Simulation summary

- wurtzite zinc telluride in P63mc: LDA m_h* (harmonic average over directions) 0.228 m₀ [expt.: ZnTe (zincblende, F-43m): hole mass = 0.65 m_e]
- Ga1 Ir1 in P63/mmc: rSCAN V/N 15.8 Å³/atom [expt.: Ga1 Ir1 (Pm-3m): volume = 13.55 Å³/atom (diffraction)]